First-principles data

Calculations on Zn₂Si₂SbAs₃ (C2, monoclinic) with DFT (r2SCAN) yield a r2SCAN phonon thermal conductivity in the a direction at 300 K from Boltzmann transport theory of 16.41 W/(m K), a lattice thermal conductivity along the b axis at 300 K (BTE, r2SCAN) of 15.77 W/(m K), a lattice thermal conductivity κL in the c direction at 300 K from the phonon BTE with the r2SCAN functional of 17.39 W/(m K), a thermal-conductivity-weighted median phonon mean free path at 300 K from r2SCAN BTE calculations of 223.4 nm, an isotopically pure average lattice thermal conductivity at 300 K (r2SCAN, BTE) of 17.08 W/(m K) and a four-phonon contribution to the total scattering rate of heat-carrying phonons at 300 K (BTE, r2SCAN) of 9.5 %.

Calculations on chalcopyrite BeGeAs₂ with r2SCAN+rVV10 yield a r2SCAN phonon thermal conductivity in the a direction at 300 K from Boltzmann transport theory of 47.66 W/(m K), a lattice thermal conductivity along the b axis at 300 K (BTE, r2SCAN) of 47.66 W/(m K), a lattice thermal conductivity κL in the c direction at 300 K from the phonon BTE with the r2SCAN functional of 45.84 W/(m K), a thermal-conductivity-weighted median phonon mean free path at 300 K from r2SCAN BTE calculations of 382.8 nm, an isotopically pure average lattice thermal conductivity at 300 K (r2SCAN, BTE) of 49.70 W/(m K) and a four-phonon contribution to the total scattering rate of heat-carrying phonons at 300 K (BTE, r2SCAN) of 6.1 %.

With DFT (r2SCAN), we obtain for ferropseudobrookite (FeTi₂O₅) (remark: without scattering by spins) a r2SCAN phonon thermal conductivity in the a direction at 300 K from Boltzmann transport theory of 7.39 W/(m K), a lattice thermal conductivity along the b axis at 300 K (BTE, r2SCAN) of 6.92 W/(m K), a lattice thermal conductivity κL in the c direction at 300 K from the phonon BTE with the r2SCAN functional of 6.11 W/(m K), an isotopically pure average lattice thermal conductivity at 300 K (r2SCAN, BTE) of 6.83 W/(m K) and a phonon thermal conductivity κph in the direction where it is highest, from the Boltzmann equation with r2SCAN at 300 K of 7.39 W/(m K).

With DFT (r2SCAN), we obtain for Sc₂CuS (Cmcm, orthorhombic) (remark: without scattering by electrons; metallic, and in good metals electrons carry most of the heat; the lattice part leaves out scattering by electrons, so may be too high) a r2SCAN phonon thermal conductivity in the a direction at 300 K from Boltzmann transport theory of 8.82 W/(m K), a lattice thermal conductivity along the b axis at 300 K (BTE, r2SCAN) of 3.35 W/(m K), a lattice thermal conductivity κL in the c direction at 300 K from the phonon BTE with the r2SCAN functional of 10.49 W/(m K), an isotopically pure average lattice thermal conductivity at 300 K (r2SCAN, BTE) of 7.64 W/(m K) and a phonon thermal conductivity κph in the direction where it is highest, from the Boltzmann equation with r2SCAN at 300 K of 10.49 W/(m K).

With DFT (r2SCAN), we obtain for SrIn₂As₂ (P6₃/mmc, hexagonal) (remark: without scattering by electrons) a r2SCAN phonon thermal conductivity in the a direction at 300 K from Boltzmann transport theory of 5.56 W/(m K), a lattice thermal conductivity along the b axis at 300 K (BTE, r2SCAN) of 5.56 W/(m K), a lattice thermal conductivity κL in the c direction at 300 K from the phonon BTE with the r2SCAN functional of 4.08 W/(m K), an isotopically pure average lattice thermal conductivity at 300 K (r2SCAN, BTE) of 5.08 W/(m K) and a phonon thermal conductivity κph in the direction where it is highest, from the Boltzmann equation with r2SCAN at 300 K of 5.56 W/(m K).

Calculations on Sr₃AsP₂ (P-62m, hexagonal) with DFT (r2SCAN) yield a r2SCAN phonon thermal conductivity in the a direction at 300 K from Boltzmann transport theory of 3.64 W/(m K), a lattice thermal conductivity along the b axis at 300 K (BTE, r2SCAN) of 3.64 W/(m K), a lattice thermal conductivity κL in the c direction at 300 K from the phonon BTE with the r2SCAN functional of 3.79 W/(m K), a thermal-conductivity-weighted median phonon mean free path at 300 K from r2SCAN BTE calculations of 35.6 nm, an isotopically pure average lattice thermal conductivity at 300 K (r2SCAN, BTE) of 3.70 W/(m K) and a four-phonon contribution to the total scattering rate of heat-carrying phonons at 300 K (BTE, r2SCAN) of 6.1 %.

Calculations on CdZn₄Te₅ (P3m1, trigonal) with DFT (r2SCAN) yield a r2SCAN phonon thermal conductivity in the a direction at 300 K from Boltzmann transport theory of 7.32 W/(m K), a lattice thermal conductivity along the b axis at 300 K (BTE, r2SCAN) of 7.32 W/(m K), a lattice thermal conductivity κL in the c direction at 300 K from the phonon BTE with the r2SCAN functional of 4.47 W/(m K), a thermal-conductivity-weighted median phonon mean free path at 300 K from r2SCAN BTE calculations of 123.3 nm, an isotopically pure average lattice thermal conductivity at 300 K (r2SCAN, BTE) of 6.58 W/(m K) and a four-phonon contribution to the total scattering rate of heat-carrying phonons at 300 K (BTE, r2SCAN) of 20.0 %.

With DFT (r2SCAN), we obtain for ScInO₃ (P6₃cm, hexagonal) a r2SCAN phonon thermal conductivity in the a direction at 300 K from Boltzmann transport theory of 2.30 W/(m K), a lattice thermal conductivity along the b axis at 300 K (BTE, r2SCAN) of 2.30 W/(m K), a lattice thermal conductivity κL in the c direction at 300 K from the phonon BTE with the r2SCAN functional of 3.61 W/(m K), a thermal-conductivity-weighted median phonon mean free path at 300 K from r2SCAN BTE calculations of 21.2 nm, an isotopically pure average lattice thermal conductivity at 300 K (r2SCAN, BTE) of 2.73 W/(m K) and a four-phonon contribution to the total scattering rate of heat-carrying phonons at 300 K (BTE, r2SCAN) of 9.7 %.

With DFT (r2SCAN), we obtain for M'-LuTaO₄ a r2SCAN phonon thermal conductivity in the a direction at 300 K from Boltzmann transport theory of 5.57 W/(m K), a lattice thermal conductivity along the b axis at 300 K (BTE, r2SCAN) of 2.98 W/(m K), a lattice thermal conductivity κL in the c direction at 300 K from the phonon BTE with the r2SCAN functional of 5.83 W/(m K), a thermal-conductivity-weighted median phonon mean free path at 300 K from r2SCAN BTE calculations of 12.4 nm, an isotopically pure average lattice thermal conductivity at 300 K (r2SCAN, BTE) of 4.82 W/(m K) and a four-phonon contribution to the total scattering rate of heat-carrying phonons at 300 K (BTE, r2SCAN) of 8.0 %.

With DFT (r2SCAN), we obtain for BiGaTeO₆ (P312, trigonal) a r2SCAN phonon thermal conductivity in the a direction at 300 K from Boltzmann transport theory of 5.96 W/(m K), a lattice thermal conductivity along the b axis at 300 K (BTE, r2SCAN) of 5.96 W/(m K), a lattice thermal conductivity κL in the c direction at 300 K from the phonon BTE with the r2SCAN functional of 4.71 W/(m K), a thermal-conductivity-weighted median phonon mean free path at 300 K from r2SCAN BTE calculations of 23.0 nm, an isotopically pure average lattice thermal conductivity at 300 K (r2SCAN, BTE) of 5.57 W/(m K) and a four-phonon contribution to the total scattering rate of heat-carrying phonons at 300 K (BTE, r2SCAN) of 8.3 %.

Calculations on MgCdZn2O4 (I-42m) with DFT (r2SCAN) yield a r2SCAN phonon thermal conductivity in the a direction at 300 K from Boltzmann transport theory of 15.46 W/(m K), a lattice thermal conductivity along the b axis at 300 K (BTE, r2SCAN) of 15.46 W/(m K), a lattice thermal conductivity κL in the c direction at 300 K from the phonon BTE with the r2SCAN functional of 11.83 W/(m K), a thermal-conductivity-weighted median phonon mean free path at 300 K from r2SCAN BTE calculations of 116.4 nm, an isotopically pure average lattice thermal conductivity at 300 K (r2SCAN, BTE) of 14.91 W/(m K) and a four-phonon contribution to the total scattering rate of heat-carrying phonons at 300 K (BTE, r2SCAN) of 9.0 %.

With DFT (r2SCAN), we obtain for K₂ThS₃ (C2/m, monoclinic) a r2SCAN phonon thermal conductivity in the a direction at 300 K from Boltzmann transport theory of 2.33 W/(m K), a lattice thermal conductivity along the b axis at 300 K (BTE, r2SCAN) of 1.82 W/(m K), a lattice thermal conductivity κL in the c direction at 300 K from the phonon BTE with the r2SCAN functional of 1.42 W/(m K), a thermal-conductivity-weighted median phonon mean free path at 300 K from r2SCAN BTE calculations of 23.4 nm, an isotopically pure average lattice thermal conductivity at 300 K (r2SCAN, BTE) of 1.83 W/(m K) and a four-phonon contribution to the total scattering rate of heat-carrying phonons at 300 K (BTE, r2SCAN) of 11.0 %.

Calculations on Hf₂ZrN₄ (Cmcm, orthorhombic) with DFT (r2SCAN) yield a r2SCAN phonon thermal conductivity in the a direction at 300 K from Boltzmann transport theory of 19.64 W/(m K), a lattice thermal conductivity along the b axis at 300 K (BTE, r2SCAN) of 9.60 W/(m K), a lattice thermal conductivity κL in the c direction at 300 K from the phonon BTE with the r2SCAN functional of 8.22 W/(m K), a thermal-conductivity-weighted median phonon mean free path at 300 K from r2SCAN BTE calculations of 18.3 nm, an isotopically pure average lattice thermal conductivity at 300 K (r2SCAN, BTE) of 12.64 W/(m K) and a r2SCAN four-phonon scattering fraction for heat-carrying modes at 300 K of 10.76 %.

Calculations on half-Heusler LuNiSb (F-43m, cubic) with DFT (r2SCAN) yield a r2SCAN phonon thermal conductivity in the a direction at 300 K from Boltzmann transport theory of 11.22 W/(m K), a lattice thermal conductivity along the b axis at 300 K (BTE, r2SCAN) of 11.22 W/(m K), a lattice thermal conductivity κL in the c direction at 300 K from the phonon BTE with the r2SCAN functional of 11.22 W/(m K), a thermal-conductivity-weighted median phonon mean free path at 300 K from r2SCAN BTE calculations of 51.9 nm, an isotopically pure average lattice thermal conductivity at 300 K (r2SCAN, BTE) of 11.45 W/(m K) and a four-phonon contribution to the total scattering rate of heat-carrying phonons at 300 K (BTE, r2SCAN) of 5.7 %. As measured, it has a thermal conductivity of 5.9 W/(m K) (polycrystal, 300 K, less the electrons' part, laser flash).

Calculations on BiIrSe (P213) with r2SCAN+rVV10 yield a r2SCAN phonon thermal conductivity in the a direction at 300 K from Boltzmann transport theory of 13.93 W/(m K), a lattice thermal conductivity along the b axis at 300 K (BTE, r2SCAN) of 13.93 W/(m K), a lattice thermal conductivity κL in the c direction at 300 K from the phonon BTE with the r2SCAN functional of 13.93 W/(m K), a thermal-conductivity-weighted median phonon mean free path at 300 K from r2SCAN BTE calculations of 129.6 nm, an isotopically pure average lattice thermal conductivity at 300 K (r2SCAN, BTE) of 14.03 W/(m K) and a four-phonon contribution to the total scattering rate of heat-carrying phonons at 300 K (BTE, r2SCAN) of 2.6 %.

Calculations on Sc₂SeS₂ (Immm, orthorhombic) with r2SCAN+rVV10 yield a r2SCAN phonon thermal conductivity in the a direction at 300 K from Boltzmann transport theory of 13.60 W/(m K), a lattice thermal conductivity along the b axis at 300 K (BTE, r2SCAN) of 10.42 W/(m K), a lattice thermal conductivity κL in the c direction at 300 K from the phonon BTE with the r2SCAN functional of 7.55 W/(m K), a thermal-conductivity-weighted median phonon mean free path at 300 K from r2SCAN BTE calculations of 35.5 nm, an isotopically pure average lattice thermal conductivity at 300 K (r2SCAN, BTE) of 10.66 W/(m K) and a four-phonon contribution to the total scattering rate of heat-carrying phonons at 300 K (BTE, r2SCAN) of 13.9 %.

With DFT (r2SCAN), we obtain for In4GeSe4 (Pa-3) a r2SCAN phonon thermal conductivity in the a direction at 300 K from Boltzmann transport theory of 2.85 W/(m K), a lattice thermal conductivity along the b axis at 300 K (BTE, r2SCAN) of 2.85 W/(m K), a lattice thermal conductivity κL in the c direction at 300 K from the phonon BTE with the r2SCAN functional of 2.85 W/(m K), a thermal-conductivity-weighted median phonon mean free path at 300 K from r2SCAN BTE calculations of 159.9 nm, an isotopically pure average lattice thermal conductivity at 300 K (r2SCAN, BTE) of 2.87 W/(m K) and a four-phonon contribution to the total scattering rate of heat-carrying phonons at 300 K (BTE, r2SCAN) of 6.4 %.

Calculations on AgGaTe2 (I-42d) with r2SCAN+rVV10 yield a r2SCAN phonon thermal conductivity in the a direction at 300 K from Boltzmann transport theory of 1.59 W/(m K), a lattice thermal conductivity along the b axis at 300 K (BTE, r2SCAN) of 1.59 W/(m K), a lattice thermal conductivity κL in the c direction at 300 K from the phonon BTE with the r2SCAN functional of 1.53 W/(m K), a thermal-conductivity-weighted median phonon mean free path at 300 K from r2SCAN BTE calculations of 42.9 nm, an isotopically pure average lattice thermal conductivity at 300 K (r2SCAN, BTE) of 1.58 W/(m K) and a four-phonon contribution to the total scattering rate of heat-carrying phonons at 300 K (BTE, r2SCAN) of 26.6 %. As measured, it has a thermal conductivity of 1 W/(m K) (chalcopyrite, 300 K).

With DFT (r2SCAN), we obtain for wurtz-stannite Cu₂MgSiS₄ a r2SCAN phonon thermal conductivity in the a direction at 300 K from Boltzmann transport theory of 5.34 W/(m K), a lattice thermal conductivity along the b axis at 300 K (BTE, r2SCAN) of 4.09 W/(m K), a lattice thermal conductivity κL in the c direction at 300 K from the phonon BTE with the r2SCAN functional of 4.94 W/(m K), a thermal-conductivity-weighted median phonon mean free path at 300 K from r2SCAN BTE calculations of 133.3 nm, an isotopically pure average lattice thermal conductivity at 300 K (r2SCAN, BTE) of 4.82 W/(m K) and a four-phonon contribution to the total scattering rate of heat-carrying phonons at 300 K (BTE, r2SCAN) of 11.7 %.

With DFT (r2SCAN), we obtain for Sc₃CrO₆ (R-3, rhombohedral) (remark: without scattering by spins) a r2SCAN phonon thermal conductivity in the a direction at 300 K from Boltzmann transport theory of 19.52 W/(m K), a lattice thermal conductivity along the b axis at 300 K (BTE, r2SCAN) of 19.52 W/(m K), a lattice thermal conductivity κL in the c direction at 300 K from the phonon BTE with the r2SCAN functional of 17.34 W/(m K), an isotopically pure average lattice thermal conductivity at 300 K (r2SCAN, BTE) of 18.82 W/(m K) and a phonon thermal conductivity κph in the direction where it is highest, from the Boltzmann equation with r2SCAN at 300 K of 19.52 W/(m K).

With DFT (r2SCAN), we obtain for ThOS (P4/nmm, tetragonal) a r2SCAN phonon thermal conductivity in the a direction at 300 K from Boltzmann transport theory of 11.79 W/(m K), a lattice thermal conductivity along the b axis at 300 K (BTE, r2SCAN) of 11.79 W/(m K), a lattice thermal conductivity κL in the c direction at 300 K from the phonon BTE with the r2SCAN functional of 6.84 W/(m K), a thermal-conductivity-weighted median phonon mean free path at 300 K from r2SCAN BTE calculations of 41.2 nm, an isotopically pure average lattice thermal conductivity at 300 K (r2SCAN, BTE) of 10.18 W/(m K) and a four-phonon contribution to the total scattering rate of heat-carrying phonons at 300 K (BTE, r2SCAN) of 3.9 %.

Calculations on K2ZnSnTe4 (I-42m) with DFT (r2SCAN) yield a r2SCAN phonon thermal conductivity in the a direction at 300 K from Boltzmann transport theory of 0.72 W/(m K), a lattice thermal conductivity along the b axis at 300 K (BTE, r2SCAN) of 0.72 W/(m K), a lattice thermal conductivity κL in the c direction at 300 K from the phonon BTE with the r2SCAN functional of 2.19 W/(m K), a thermal-conductivity-weighted median phonon mean free path at 300 K from r2SCAN BTE calculations of 15.9 nm, an isotopically pure average lattice thermal conductivity at 300 K (r2SCAN, BTE) of 1.23 W/(m K) and a four-phonon contribution to the total scattering rate of heat-carrying phonons at 300 K (BTE, r2SCAN) of 13.9 %.

Calculations on Sc₂ZrO₅ (Cmcm, orthorhombic) with DFT (r2SCAN) yield a r2SCAN phonon thermal conductivity in the a direction at 300 K from Boltzmann transport theory of 13.66 W/(m K), a lattice thermal conductivity along the b axis at 300 K (BTE, r2SCAN) of 10.30 W/(m K), a lattice thermal conductivity κL in the c direction at 300 K from the phonon BTE with the r2SCAN functional of 14.49 W/(m K), a thermal-conductivity-weighted median phonon mean free path at 300 K from r2SCAN BTE calculations of 63.1 nm, an isotopically pure average lattice thermal conductivity at 300 K (r2SCAN, BTE) of 12.89 W/(m K) and a four-phonon contribution to the total scattering rate of heat-carrying phonons at 300 K (BTE, r2SCAN) of 6.5 %.

With r2SCAN+rVV10, we obtain for BiSbTe₃ (P2/m, monoclinic) a r2SCAN phonon thermal conductivity in the a direction at 300 K from Boltzmann transport theory of 1.87 W/(m K), a lattice thermal conductivity along the b axis at 300 K (BTE, r2SCAN) of 1.77 W/(m K), a lattice thermal conductivity κL in the c direction at 300 K from the phonon BTE with the r2SCAN functional of 0.59 W/(m K), a thermal-conductivity-weighted median phonon mean free path at 300 K from r2SCAN BTE calculations of 31.0 nm, an isotopically pure average lattice thermal conductivity at 300 K (r2SCAN, BTE) of 1.39 W/(m K) and a four-phonon contribution to the total scattering rate of heat-carrying phonons at 300 K (BTE, r2SCAN) of 7.5 %. In the lab, BiSbTe3 (R-3m) shows a thermal conductivity of 0.6 W/(m K) (single crystal, in the basal plane, 298 K, lattice part, p-type) and a thermal conductivity of 1 W/(m K) (lattice part, p-type).

Calculations on Mg₂ZnSe₂S (Cmc2₁, orthorhombic) with DFT (r2SCAN) yield a r2SCAN phonon thermal conductivity in the a direction at 300 K from Boltzmann transport theory of 9.80 W/(m K), a lattice thermal conductivity along the b axis at 300 K (BTE, r2SCAN) of 10.76 W/(m K), a lattice thermal conductivity κL in the c direction at 300 K from the phonon BTE with the r2SCAN functional of 11.11 W/(m K), a thermal-conductivity-weighted median phonon mean free path at 300 K from r2SCAN BTE calculations of 143.6 nm, an isotopically pure average lattice thermal conductivity at 300 K (r2SCAN, BTE) of 10.97 W/(m K) and a four-phonon contribution to the total scattering rate of heat-carrying phonons at 300 K (BTE, r2SCAN) of 11.2 %.

With DFT (r2SCAN), we obtain for Hf₃WN₆ (Cmc2₁, orthorhombic) a r2SCAN phonon thermal conductivity in the a direction at 300 K from Boltzmann transport theory of 6.48 W/(m K), a lattice thermal conductivity along the b axis at 300 K (BTE, r2SCAN) of 4.14 W/(m K), a lattice thermal conductivity κL in the c direction at 300 K from the phonon BTE with the r2SCAN functional of 7.21 W/(m K), a thermal-conductivity-weighted median phonon mean free path at 300 K from r2SCAN BTE calculations of 40.0 nm, an isotopically pure average lattice thermal conductivity at 300 K (r2SCAN, BTE) of 5.96 W/(m K) and a four-phonon contribution to the total scattering rate of heat-carrying phonons at 300 K (BTE, r2SCAN) of 4.0 %.

Calculations on La₂CrO₆ (C2/c, monoclinic) with DFT (r2SCAN) yield a r2SCAN phonon thermal conductivity in the a direction at 300 K from Boltzmann transport theory of 1.50 W/(m K), a lattice thermal conductivity along the b axis at 300 K (BTE, r2SCAN) of 2.27 W/(m K), a lattice thermal conductivity κL in the c direction at 300 K from the phonon BTE with the r2SCAN functional of 2.62 W/(m K), a thermal-conductivity-weighted median phonon mean free path at 300 K from r2SCAN BTE calculations of 10.4 nm, an isotopically pure average lattice thermal conductivity at 300 K (r2SCAN, BTE) of 2.10 W/(m K) and a four-phonon contribution to the total scattering rate of heat-carrying phonons at 300 K (BTE, r2SCAN) of 21.1 %.

Calculations on Mg3TeO6 (R-3) with DFT (r2SCAN) yield a r2SCAN phonon thermal conductivity in the a direction at 300 K from Boltzmann transport theory of 8.37 W/(m K), a lattice thermal conductivity along the b axis at 300 K (BTE, r2SCAN) of 8.37 W/(m K), a lattice thermal conductivity κL in the c direction at 300 K from the phonon BTE with the r2SCAN functional of 8.35 W/(m K), a thermal-conductivity-weighted median phonon mean free path at 300 K from r2SCAN BTE calculations of 44.3 nm, an isotopically pure average lattice thermal conductivity at 300 K (r2SCAN, BTE) of 8.46 W/(m K) and a four-phonon contribution to the total scattering rate of heat-carrying phonons at 300 K (BTE, r2SCAN) of 5.4 %.

With r2SCAN+rVV10, we obtain for 2H-SnS₂ a r2SCAN phonon thermal conductivity in the a direction at 300 K from Boltzmann transport theory of 16.18 W/(m K), a lattice thermal conductivity along the b axis at 300 K (BTE, r2SCAN) of 16.18 W/(m K), a lattice thermal conductivity κL in the c direction at 300 K from the phonon BTE with the r2SCAN functional of 2.34 W/(m K), a thermal-conductivity-weighted median phonon mean free path at 300 K from r2SCAN BTE calculations of 65.0 nm, an isotopically pure average lattice thermal conductivity at 300 K (r2SCAN, BTE) of 11.78 W/(m K) and a four-phonon contribution to the total scattering rate of heat-carrying phonons at 300 K (BTE, r2SCAN) of 3.8 %. Experiment gives SnS2 (P-3m1) a thermal conductivity of 3.45 W/(m K) (nanostructure, 16 nm, in the basal plane, 295 K, microfabricated thermoelectric measurement platform).

Calculations on hexagonal GaS with r2SCAN+rVV10 yield a r2SCAN phonon thermal conductivity in the a direction at 300 K from Boltzmann transport theory of 40.45 W/(m K), a lattice thermal conductivity along the b axis at 300 K (BTE, r2SCAN) of 40.45 W/(m K), a lattice thermal conductivity κL in the c direction at 300 K from the phonon BTE with the r2SCAN functional of 3.06 W/(m K), a thermal-conductivity-weighted median phonon mean free path at 300 K from r2SCAN BTE calculations of 143.4 nm, an isotopically pure average lattice thermal conductivity at 300 K (r2SCAN, BTE) of 30.06 W/(m K) and a four-phonon contribution to the total scattering rate of heat-carrying phonons at 300 K (BTE, r2SCAN) of 11.3 %. In the lab, it shows a thermal conductivity of 10 W/(m K) (single crystal, in the basal plane, 295 K, steady-state heat flow).

With DFT (r2SCAN), we obtain for LiCaP (Pnma, orthorhombic) a r2SCAN phonon thermal conductivity in the a direction at 300 K from Boltzmann transport theory of 4.83 W/(m K), a lattice thermal conductivity along the b axis at 300 K (BTE, r2SCAN) of 5.76 W/(m K), a lattice thermal conductivity κL in the c direction at 300 K from the phonon BTE with the r2SCAN functional of 3.48 W/(m K), a thermal-conductivity-weighted median phonon mean free path at 300 K from r2SCAN BTE calculations of 21.6 nm, an isotopically pure average lattice thermal conductivity at 300 K (r2SCAN, BTE) of 4.77 W/(m K) and a four-phonon contribution to the total scattering rate of heat-carrying phonons at 300 K (BTE, r2SCAN) of 6.0 %.

With r2SCAN+rVV10, we obtain for AgCuAl2S4 (I-42m) a r2SCAN phonon thermal conductivity in the a direction at 300 K from Boltzmann transport theory of 4.20 W/(m K), a lattice thermal conductivity along the b axis at 300 K (BTE, r2SCAN) of 4.20 W/(m K), a lattice thermal conductivity κL in the c direction at 300 K from the phonon BTE with the r2SCAN functional of 1.83 W/(m K), a thermal-conductivity-weighted median phonon mean free path at 300 K from r2SCAN BTE calculations of 15.7 nm, an isotopically pure average lattice thermal conductivity at 300 K (r2SCAN, BTE) of 3.42 W/(m K) and a four-phonon contribution to the total scattering rate of heat-carrying phonons at 300 K (BTE, r2SCAN) of 18.2 %.